Task: estimate the SevenNet-0 (machine-learned potential) result for chalcopyrite MgSiP2.
Answer: arithmetic mean of the Voigt and Reuss shear moduli 25.44 GPa, isotropic Young's modulus in the Voigt–Reuss–Hill (VRH) scheme 68.10 GPa, c11 105.9 GPa, c12 61.55 GPa, c13 57.55 GPa and c33 78.33 GPa

Q: What does PBE+D3(BJ) give for trigonal MoPtS4 in P-3m1?
A: The formation enthalpy is -0.41 eV/atom.

Q: What does GGA-PBE give for monoclinic Ir2PtNiSi4 in Pm (remark: doubtful: it includes the strain energy of another functional's geometry)?
A: The formation enthalpy is -0.63 eV/atom.

Q: What does GGA-PBE give for hexagonal Zn2In2O5 in P63/mmc (remark: doubtful)?
A: The total (electronic + ionic) dielectric constant is 15.7.

Q: What does HSE06@PBE give for tetragonal Na3AsS4 in P-421c (+2.4% biaxial strain in the (100) plane, other dimensions held)?
A: The computed electronic band gap is 2.61 eV.

Q: What does GGA-PBEsol give for rhombohedral Zn2Sn2C3 in R3m?
A: The formation enthalpy is 0.88 eV/atom.

Q: What does GGA-PBE give for tetragonal Ti2PN in P4/mmm?
A: The cell parameter a is 3.295 Å, the lattice constant c is 4.677 Å, the mass per unit volume is 4.601 g/cm³, the average nearest-neighbour interatomic distance is 2.330 Å, the distance from titanium to the closest atom in its first coordination shell is 2.330 Å and the longest Ti–neighbour distance in the first coordination sphere is 2.339 Å.

Measurements on Pt (Fm-3m) find a volume of 15.09 Å³/atom (diffraction).
Q: What does SCAN give for face-centered cubic Pt?
A: The average volume per atom is 14.8 Å3/atom.

Experiment gives In2Te5 (C2/c) a volume of 35.19 Å³/atom (diffraction).
Task: estimate the GGA-PBE result for tetragonal In2Te5 in I4/m.
Answer: average volume per atom 36.7 Å3/atom

In the lab, BaS (Fm-3m) shows a band gap of 3.81 eV (NaCl structure, 2 K, indirect, X-Gamma).
Q: What does GW (G₀W₀@PBE) give for rock-salt BaS?
A: The computed electronic band gap is 3.38 eV.

Q: What does revTPSS give for La2ScAlO6 in R-3 (remark: doubtful: it includes the strain energy of another functional's geometry)?
A: The formation enthalpy is -3.46 eV/atom.

Experiment gives BaTiO3 (Amm2) a highest zone-centre phonon of 532 cm⁻¹ (Raman scattering).
Task: estimate the GGA-PBEsol result for orthorhombic perovskite BaTiO3 (remark: without LO-TO splitting).
Answer: top zone-centre optical mode 520 1/cm

Task: estimate the GGA-PBEsol result for hexagonal W4MoN5 in P-6m2 (+2% biaxial strain in the (0001) plane).
Answer: density of states within about 0.2 eV of the Fermi energy 0.556 states/eV per atom, energy relative to the unstrained structure 16.23 meV per atom and mean biaxial stress (tension positive) 13.18 GPa

Q: What does GGA-PBE give for B2 RuSi (+1.2% shear strain between [001] and [110])?
A: The energy relative to the unstrained structure is 0.291 meV per atom and the shearing stress is 0.699 GPa.

In the lab, Si (Fd-3m) at ambient pressure shows a volume of 20.02 Å³/atom (diffraction).
Q: What does PET-OMAD-S (machine-learned potential) give for Si-XII (at 2.5 GPa)?
A: The average volume per atom is 17.1 Å3/atom.

Q: What does PET-MAD-S 1.6 (machine-learned potential) give for tetragonal TiTa2Nb2Ru5 in P4/mmm (+1.5% biaxial strain in the (001) plane)?
A: The average volume per atom is 15.7 Å3/atom.